DFT (PBEsol) predicts that the (100) surface of TiAu2 (I4/mmm) (5.1 Å film) has a density of states within about 0.2 eV of the Fermi level of 0.961 states/eV per atom, a spin polarisation near the Fermi level of 30.44 % and a largest spin moment on one atom of 0.815 μB.

DFT (PBE) gives a (100) slab of PdPt intermetallic (P4/nmm) (8.2 Å thick) a density of states within about 0.2 eV of the Fermi level of 2.015 states/eV per atom.

WC predicts that the (111) AuCu3-type Sn3Y surface (5.4 Å thick) (remark: doubtful) has a density of states within about 0.2 eV of the Fermi level of 0.632 states/eV per atom.

RPBE predicts that dhcp Cu has a density of states within about 0.2 eV of the Fermi level of 0.307 states/eV per atom and a mean Fermi velocity of 9.776 10⁵ m/s.

DFT (LDA) gives the (010) surface of TiTaW2 (Cmm2) (4.5 Å film) a density of states within about 0.2 eV of the Fermi level of 1.198 states/eV per atom.

DFT (LDA) gives the (100) ordered NiGe0.5Si0.5 surface (P2_1) (4.5 Å thick) a density of states within about 0.2 eV of the Fermi level of 0.413 states/eV per atom.

MS2 predicts that TiGeSi (Fdd2) has a density of states within about 0.2 eV of the Fermi level of 0.345 states/eV per atom.

DFT (PBEsol) gives the (11-20) NbZrCN surface (R3m) (8.0 Å thick) a density of states within about 0.2 eV of the Fermi level of 0.418 states/eV per atom.

DFT (PBE) predicts that a (001) slab of nickel silicide (NiSi) (thickness ≈ 11 Å) has a density of states within about 0.2 eV of the Fermi level of 0.387 states/eV per atom.

DFT (PBE) gives the (0001) surface of Lu (P63/mmc) (8.0 Å film) a density of states within about 0.2 eV of the Fermi level of 1.747 states/eV per atom.

DFT (PBEsol) predicts that BiSb3Te6 (Cm) has a density of states within about 0.2 eV of the Fermi level of 0.044 states/eV per atom.

WC predicts that a (001) slab of CoPtNi intermetallic (film thickness ca. 13 Å, {0001} surface in the underlying hexagonal setting, Pd substitution at the outermost Pt positions) has a density of states within about 0.2 eV of the Fermi level of 1.294 states/eV per atom, a spin polarisation near the Fermi level of -71.71 % and a largest spin moment on one atom of 1.927 μB.

DFT (PBE) gives a sheet of CoMoS2Se2 (Cm) (1 layer) a density of states within about 0.2 eV of the Fermi level of 0.581 states/eV per atom, a spin polarisation near the Fermi level of 47.61 % and a largest spin moment on one atom of 0.673 μB.

DFT (PBEsol) gives a (110) slab of CoPt2Ni intermetallic (Pmmm) (4.3 Å thick) a density of states within about 0.2 eV of the Fermi level of 1.566 states/eV per atom, a spin polarisation near the Fermi level of -51.93 % and a largest spin moment on one atom of 1.988 μB.

DFT (r2SCAN) gives the (100) ordered Hf0.5Zr0.5N surface (Pmmn) (7.9 Å thick) a density of states within about 0.2 eV of the Fermi level of 0.473 states/eV per atom.

DFT (PBEsol) predicts that the (100) surface of Ag3Al (I4/mmm) (4.0 Å film) (remark: doubtful: the k-mesh, or the interpolation on it, may be too coarse) has a density of states within about 0.2 eV of the Fermi level of 0.384 states/eV per atom.

DFT (PBE) gives a (001) slab of tantalum niobium germanide (Ta2NbGe6) (C222) (6.8 Å thick) a density of states within about 0.2 eV of the Fermi level of 0.948 states/eV per atom.

DFT (LDA) predicts that a (11-20) slab of ZrTi2 intermetallic (P-6m2) (4.7 Å thick) has a density of states within about 0.2 eV of the Fermi level of 1.586 states/eV per atom.

DFT (PBEsol) predicts that a (110) slab of tantalum telluride (TaTe4) (thickness of about 9 Å, with substitution of the outermost Te by Se) has a density of states within about 0.2 eV of the Fermi level of 0.433 states/eV per atom.

DFT (r2SCAN) gives a (11-20) slab of CaIn2 intermetallic (P6_3/mmc) (4.9 Å thick) (remark: doubtful) a density of states within about 0.2 eV of the Fermi level of 0.672 states/eV per atom.

DFT (PBE) predicts that a (110) film of FeSbO4 (about 7 Å thick (on the ordered crystal's own axes), with Se for the outermost O) (remark: doubtful) has a density of states within about 0.2 eV of the Fermi level of 0.376 states/eV per atom, a spin polarisation near the Fermi level of -78.32 % and a largest spin moment on one atom of 3.766 μB.

DFT (PBE) gives a (010) film of TiVS2 (about 12 Å thick (on the ordered crystal's own axes), with Zr for the outermost Ti) a density of states within about 0.2 eV of the Fermi level of 0.711 states/eV per atom.

r2SCAN+D4 predicts that the (100) surface of CaN2 (I4/mmm) (10.6 Å film) has a density of states within about 0.2 eV of the Fermi level of 0.436 states/eV per atom.

DFT (PBE) predicts that the (11-20) CaGeSi surface (R3m) (5.9 Å thick) has a density of states within about 0.2 eV of the Fermi level of 0.757 states/eV per atom.

RPBE predicts that a (100) slab of tungsten ruthenium oxide (WRuO4) (Cmmm) (10.1 Å thick) has a density of states within about 0.2 eV of the Fermi level of 0.614 states/eV per atom.

WC gives the (111) β-Pd3Mg surface (Pm-3m) (6.8 Å thick) a density of states within about 0.2 eV of the Fermi level of 1.104 states/eV per atom.

DFT (LDA) predicts that Co (Fm-3m) has a density of states within about 0.2 eV of the Fermi level of 1.174 states/eV per atom, a mean Fermi velocity of 3.763 10⁵ m/s, a spin polarisation near the Fermi level of -73.89 % and a largest spin moment on one atom of 1.691 μB. As measured, Co (cubic close-packed (fcc), nanocrystalline, Fm-3m) has an ordered moment of 1.8 μB (film, 21.6 nm, for Co, 300 K, SQUID magnetometry).

DFT (PBE) predicts that a (110) slab of silver selenide (AgSe) (F-43m) (12.4 Å thick) has a density of states within about 0.2 eV of the Fermi level of 0.921 states/eV per atom.

optB86b-vdW gives the (100) surface of WGeSi (I4mm) (6.5 Å film) a density of states within about 0.2 eV of the Fermi level of 0.745 states/eV per atom.

PW91 predicts that the (010) ordered Co2Hf0.5Zr0.5Si2 surface (C2/m) (5.6 Å thick) has a density of states within about 0.2 eV of the Fermi level of 1.057 states/eV per atom.

DFT (PBEsol) gives the (100) surface of collapsed tetragonal CaFe2As2 (I4/mmm) (3.9 Å film) (remark: doubtful) a density of states within about 0.2 eV of the Fermi level of 1.127 states/eV per atom.

DFT (r2SCAN) gives a (111) slab of Mg3Sc intermetallic (Pm-3m) (5.2 Å thick) a density of states within about 0.2 eV of the Fermi level of 1.202 states/eV per atom.